Q: What does r2SCAN+D3(BJ) give for NbReS2Se2 [P-6m2] (-2% uniaxial strain along [1-100])?
A: The volume per atom is 19.8 Å³/atom.

Task: estimate the DFT-PBE result for CdHgSeTe [R3m].
Answer: volume per atom 33.3 Å³/atom

Task: estimate the DFT-PBEsol result for Co6Pd [C2/m] (+2.4% biaxial strain in the (001) plane).
Answer: volume per atom 11.3 Å³/atom

Q: What does DFT-PBE give for LuSc3Ga2Al2O12 [R3] (+2.4% uniaxial strain along [0001])?
A: The volume per atom is 10.8 Å³/atom.

Task: estimate the PET-OMAD-S+D3(BJ) (machine-learned potential) result for BiSbSe2Te [R3m] (-1% uniaxial strain along [1-100]).
Answer: volume per atom 27.0 Å³/atom

Task: estimate the PET-OMat-S+D3(BJ) (machine-learned potential) result for monoclinic hafnium(IV) oxide [P2_1/c].
Answer: volume per atom 11.5 Å³/atom
As measured, it has a volume of 11.53 Å³/atom (diffraction).

Q: What does DFT-PBEsol give for TiGe [F-43m] (at 4 GPa)?
A: The volume per atom is 22.6 Å³/atom.

Q: What does DFT-PBEsol give for GeSiN2O [Cm] (-1.2% uniaxial strain along [001])?
A: The volume per atom is 12.7 Å³/atom.

Task: estimate the DFT (r2SCAN) result for vacancy-ordered double perovskite cesium hexabromostannate(IV) [Fm-3m].
Answer: volume per atom 36.7 Å³/atom

Q: What does MACE-MPA-0 (machine-learned potential) give for LiOsCa2O6 [Fm-3m]?
A: The volume per atom is 11.6 Å³/atom.

Task: estimate the EAM (force field) result for AlCu [P-6m2] (+2% uniaxial strain along [1-100]).
Answer: volume per atom 12.9 Å³/atom
When unstrained AlCu (C2/m) is measured, the volume is 14.03 Å³/atom (diffraction).

Task: estimate the PET-OMat-S (machine-learned potential) result for LiSbTe2 [R-3m].
Answer: volume per atom 28.8 Å³/atom

Task: estimate the optB88-vdW result for MoReS2Se2 [P3m1] (at 1.5 GPa).
Answer: volume per atom 18.8 Å³/atom

Q: What does DFT-PBEsol give for Li2Cd2NSb [R3m]?
A: The volume per atom is 18.1 Å³/atom.

Q: What does r2SCAN+D3(BJ) give for antifluorite Rb2Te [Fm-3m]?
A: The volume per atom is 50.8 Å³/atom.

Q: What does DFT-PBEsol give for cubic lead(II) zirconate [Pm-3m]?
A: The volume per atom is 14.1 Å³/atom.
Experimentally, PbZrO3 (Pbam) has a volume of 14.27 Å³/atom (100 K, diffraction).

Q: What does DFT-PBE give for hafnium indium carbide MAX phase [P6_3/mmc] (+2.4% uniaxial strain along [1-100])?
A: The volume per atom is 18.1 Å³/atom.

Task: estimate the DFT-PBE result for niobium monophosphide [P-6m2].
Answer: volume per atom 16.1 Å³/atom

Q: What does DFT (LDA) give for alpha-Ga2O3 [R-3c] (-1.5% uniaxial strain along [1-100])?
A: The volume per atom is 9.5 Å³/atom.
Experiment gives unstrained Ga2O3 (C2/m) a volume of 10.44 Å³/atom (273 K, diffraction).

Task: estimate the DFT-PBEsol result for AuAg2Cu2In7 [P2] (at 2 GPa).
Answer: volume per atom 19.4 Å³/atom

Task: estimate the DFT-PBEsol result for Sn2Ge3Si3 [R3m].
Answer: volume per atom 24.4 Å³/atom

Q: What does PET-OMAD-S (machine-learned potential) give for ScInGa2O6 [R3]?
A: The volume per atom is 10.8 Å³/atom.

Task: estimate the DFT-PBE result for Pr5Co19B6 [P6/mmm].
Answer: volume per atom 12.6 Å³/atom
In experiments on it, the volume is 12.56 Å³/atom (diffraction).

Task: estimate the PW91 result for TaNbW2 [F-43m] (at 6 GPa).
Answer: volume per atom 16.5 Å³/atom

Task: estimate the DFT-PBEsol result for ZrNb2MoN4 [P2/m].
Answer: volume per atom 10.7 Å³/atom

Q: What does DFT (LDA) give for LaMn2Ge2 [I4/mmm] (-1.5% biaxial strain in the (001) plane)?
A: The volume per atom is 16.8 Å³/atom.

Task: estimate the MACE-MPA-0 (machine-learned potential) result for Ag2Ga3 [P-3m1].
Answer: volume per atom 19.6 Å³/atom

Task: estimate the SevenNet-l3i5+D3(BJ) (machine-learned potential) result for Cd2SSe [R3m] (-1% biaxial strain in the (0001) plane).
Answer: volume per atom 26.7 Å³/atom

Q: What does DFT-PBE give for LiAlO2 [Cmmm]?
A: The volume per atom is 10.7 Å³/atom.
Measurements on LiAlO2 (P41212) find a volume of 10.43 Å³/atom (345 K, diffraction).

Task: estimate the DFT (r2SCAN) result for anti-CdI2-type disilver oxide (+4.5% biaxial strain in the (0001) plane).
Answer: volume per atom 14.7 Å³/atom
Experimentally, unstrained Ag2O (Pn-3m) has a volume of 17.50 Å³/atom (diffraction).

Q: What does PET-OMAD-S (machine-learned potential) give for strontium zirconium trioxide [Amm2]?
A: The volume per atom is 14.1 Å³/atom.
Experiment gives SrZrO3 (Pnma) a volume of 13.79 Å³/atom (diffraction).

Q: What does DFT-PBEsol give for YbAu2In [Fm-3m] (remark: doubtful)?
A: The volume per atom is 19.9 Å³/atom.
As measured, it has a volume of 20.18 Å³/atom (diffraction).